According to the study of a defect in HSE06 (with r2SCAN's lattice and size correction), a Ta substitutional on Sm in rhombohedral samarium oxyfluoride (remark: 4f levels left out) has a donor level below the CBM (HSE06) of 1.26 eV, an acceptor transition level of the defect above the valence band maximum (HSE06) of 5.15 eV and a deepest defect energy level above the VBM or below the CBM, whichever is closer (DFT-HSE06) of 1.70 eV. At the r2SCAN level, the (1 1 0) Sc<sub>4</sub>AgAlSi<sub>4</sub> surface (P4/m) shows an E<sub>surf</sub> of 1.54 J/m^2. At the the study of adsorption in HSE06 (starting from r2SCAN's structures) level, the (1 1 0) Ga<sub>2</sub>SiSe surface (I-42d) shows a ΔE<sub>ads</sub>(CO) at the HSE06 level of -0.30 eV. At the r2SCAN+rVV10 level, K2HgGeTe4 (I-42m) shows a shear modulus μ of 12 GPa and a Young's modulus (Y) of 30 GPa. At the r2SCAN level, the (1 0 2) Ag<sub>16</sub>BiGa<sub>7</sub>B<sub>8</sub>S<sub>32</sub> surface (I-4) shows an E<sub>surf</sub> of 0.36 J/m^2. According to HSE06+D3, AgCd<sub>2</sub>InS<sub>4</sub> (Cm) has a mean atomic volume of 24.1 A^3/atom. At the BEEF-vdW level, Mg<sub>3</sub>Ir (P6<sub>3</sub>/mmc) shows a calculated electronic band gap of 0.00 eV. According to r2SCAN, stannite-type copper zinc germanium sulfide has a lowest formation energy of an A<sub>B</sub> + B<sub>A</sub> antisite defect pair of 0.20 eV. According to r2SCAN, Ti<sub>2</sub>VPd (Fm-3m) has a B<sub>0</sub> of 137 GPa. According to r2SCAN, Ti6NiC4 (Cmcm) has a B<sub>0</sub> of 209 GPa. According to HSE06, Al<sub>2</sub>GeTe (Pna2<sub>1</sub>) has a calculated minimum direct band gap of 1.65 eV, a calculated fundamental gap including spin–orbit effects of 1.52 eV, a D<sub>calc</sub> of 3.94 g/cm³ and an energy above the convex hull of competing phases of 7 meV atom⁻¹. According to r2SCAN+U, SrNiTeO<sub>6</sub> (P312) has a D<sub>calc</sub> of 5.17 g/cm³ and an energy above the convex hull of competing phases of 5 meV atom⁻¹. According to LDA against the same mixture relaxed again, Ti<sub>2</sub>NbGe<sub>2</sub> (P4/mbm) (compare: mixture) has a formation energy with respect to competing phases (LDA) of 15 meV atom⁻¹. At the r2SCAN level, cubic zirconium nitride shows a shear modulus μ of 158 GPa and a Young's modulus (Y) of 396 GPa. As measured, it has a shear modulus of 159 GPa (NaCl type) and a Young's modulus of 340 GPa (sound velocity). According to r2SCAN, SrMgF<sub>4</sub> (strontium magnesium fluoride) (P2<sub>1</sub>) has a D<sub>calc</sub> of 3.94 g/cm³, an energy above the convex hull of competing phases of 16 meV atom⁻¹ and an energy of cohesion of 5.19 eV per atom. Measurements on SrMgF4 (Cmcm) find a density of 3.9 g/cm³ (X-ray density, X-ray powder diffraction). According to HSE06, CsTbCdTe<sub>3</sub> (Cmcm) (remark: 4f levels left out) has a calculated minimum direct band gap of 2.25 eV and a calculated fundamental gap including spin–orbit effects of 1.93 eV.